First-principles data

Cd3MgBa2Ge4 [C222], ε_biax = +1% in the (001) plane by PBEsol+D3(BJ) (remark: doubtful) → D(E) averaged from about 0.2 eV below to about 0.2 eV above E_F 0.382 states/eV per atom
pyrite-type PbO2 by HSE06 → volume per atom 12.6 A^3/atom; vs expt.: PbO2 (P42/mnm): volume 13.87 Å³/atom (diffraction)
AlScN2 [R-3m], under an applied pressure of 12 GPa by LAK → computed E_g^dir 3.194 eV
CdZrNAs [R-3m], cell parameters taken from ThCdNAs by PBEsol+SOC → computed VBM–CBM gap 0.00 eV
Y2Sc2InN5 [R3m] by PET-OMat-S (machine-learned potential) → enthalpy of formation -1.41 eV/atom
VF3 [Pm-3m] by LDA+U → magnetic moment 0.50 μB per atom
Zn2MgCl6 [C2/m], cell parameters taken from MgCd2Cl6 by HSE06+D3(BJ) (remark: without LO-TO splitting) → highest Γ-point phonon frequency 302 cm-1
Ga2S5 [C2/m] by HSE06+D3(BJ) → volume per atom 20.3 A^3/atom
wolframite-type WNiO4, ε_biax = +0.75% in the (010) plane by PBEsol (remark: not the ground state) → magnetic moment 0.33 μB per atom
hexagonal YSi2, uniaxial ε_[1-100] = +3.6%, ε_⊥ = 0 by r²SCAN → computed VBM–CBM gap 0.00 eV; vs expt.: unstrained YSi2 (phase not stated): band gap 0 eV (metallic, no gap)
Ta2NbSe6H3 [Cm] by rev-vdW-DF2 → volume per atom 17.1 A^3/atom
Pd3Al [Pm-3m] by r²SCAN → volume per atom 14.5 A^3/atom
BiAg3Se4 [P-43m] by sX-LDA → computed VBM–CBM gap 0.00 eV
Al3In4P6Sb [Cm], shear strain of +3% between the [001] and [010] directions by HSE06 → lowest optical-branch frequency at the BZ center (negative for an imaginary mode) 56.70 cm-1
CaZn2P2 [P-3m1] by r²SCAN → length of lattice vector a 4.013 angstrom, unit-cell edge length c 6.814 angstrom, mass density 4.068 g/cm3, average nearest-neighbor distance 2.523 angstrom, d_min(Zn–first shell) 2.421 angstrom, distance from zinc to the furthest atom in its first coordination sphere 2.519 angstrom; vs expt.: a = 4.038, c = 6.836 Å (trigonal P-3m1 Zintl phase, powder X-ray diffraction refinement)
CuNi3Si2 [P6/mmm] by PBEsol → enthalpy of formation -0.29 eV/atom
IrHf3Zr2 [R-3m] by HSE06 (remark: doubtful: it includes the strain energy of another functional's geometry) → enthalpy of formation -0.37 eV/atom
Mg2NaRbP2 [P4mm] by BEEF-vdW (remark: without LO-TO splitting) → highest Γ-point phonon frequency 345 cm-1
AgCd3Nb3Ta3 [Amm2] by PBEsol → compression modulus 135 GPa
HgO2 [Pa-3], under an applied pressure of 10 GPa by r²SCAN → computed VBM–CBM gap 0.00 eV
Pb4Se2STe [Cmmm] by GFN1-xTB (tight binding) → isotropic shear modulus μ (Hill approximation) 49.49 GPa, Hill-averaged Young's modulus 127.8 GPa, max. Γ phonon freq. (computed cell) 233.1 cm-1, polycrystalline Poisson's ratio ν (Hill average) 0.291, longitudinal wave velocity of the polycrystalline aggregate 4.297 km/s, shear sound speed (polycrystalline) 2.332 km/s
Ru2Ga3 [I4/mmm] by OFR2 → volume per atom 13.6 A^3/atom
CuLa3 [P4/mmm] by r²SCAN → length of lattice vector a 3.688 angstrom, unit-cell edge length c 9.004 angstrom, mass density 6.511 g/cm3, average nearest-neighbor distance 3.278 angstrom
Al4InPtY [P4/mmm] by HSE06 → computed VBM–CBM gap 0.00 eV